[DFT-PBE] Ag2BaHg2O4 (silver barium mercury oxide) (P4/nbm): cell volume per atom = 19.1 Å3/atom; vs measured: volume = 18.11 Å³/atom (diffraction)
[r²SCAN+rVV10] Se4SCl2 (C2): cell volume per atom = 27.0 Å3/atom
[DFT (r2SCAN)] CuCdO2 (copper cadmium oxide) (C2): cell volume per atom = 12.1 Å3/atom
[HSE06+D3] BaPb2I6 (barium lead iodide) (P-6m2): cell volume per atom = 44.3 Å3/atom
[r²SCAN+rVV10] Ca2ScInS4 (Cmmm): cell volume per atom = 22.7 Å3/atom
[r²SCAN+U] LiBe2MoO4 (lithium beryllium molybdenum oxide) (P2/c): cell volume per atom = 8.3 Å3/atom
[r²SCAN+rVV10] NbSCl3 (C2/c): cell volume per atom = 24.5 Å3/atom
[r²SCAN+U] Ba4Fe3O7 (barium iron oxide) (Immm): cell volume per atom = 16.5 Å3/atom
[DFT-PBE] hexagonal trisodium antimonide (P63/mmc): cell volume per atom = 29.8 Å3/atom; vs measured: volume = 29.48 Å³/atom (diffraction)
[DFT (r2SCAN)] CsPd5As3 (cesium palladium arsenide) (Cmcm): cell volume per atom = 19.9 Å3/atom
[r²SCAN+U] TiVO4 (titanium vanadium oxide) (Pc): cell volume per atom = 10.1 Å3/atom
[r²SCAN+U] Mn2ScNbO6 (manganese scandium niobium oxide) (R3): cell volume per atom = 11.6 Å3/atom
[DFT (r2SCAN)] intermetallic BaPd2Ag2In (Cmmm): cell volume per atom = 22.1 Å3/atom
[DFT-PBE] PbI2 (P4/mmm): cell volume per atom = 46.5 Å3/atom; vs measured: PbI2 (R-3m): volume = 41.84 Å³/atom (diffraction)
[DFT (r2SCAN)] double perovskite Cs2NaYbCl6: cell volume per atom = 30.5 Å3/atom
[DFT (r2SCAN)] MgSnP2 (magnesium tin phosphide) (P41212): cell volume per atom = 26.2 Å3/atom
[r²SCAN+U] Ni3Ti2O8 (nickel titanium oxide) (C2/m): cell volume per atom = 11.0 Å3/atom
[r²SCAN+rVV10] BaBi2O4 (barium bismuth oxide) (C2/m): cell volume per atom = 18.8 Å3/atom
[r²SCAN+rVV10] RbMn2PO (I4mm): cell volume per atom = 19.3 Å3/atom
[DFT-PBE] Ni6Si2As (P-62m): cell volume per atom = 11.5 Å3/atom
[DFT (r2SCAN)] M'-ytterbium orthotantalate: cell volume per atom = 11.9 Å3/atom; vs measured: volume = 11.96 Å³/atom (diffraction)
[DFT (r2SCAN)] Na2FeS2 (Ibam): cell volume per atom = 20.3 Å3/atom
[DFT (LDA)] intermetallic NaCdPb2 (I4/mmm): cell volume per atom = 25.2 Å3/atom
[r²SCAN+rVV10] TlFe4S4 (thallium iron sulfide) (I4/mmm): cell volume per atom = 18.5 Å3/atom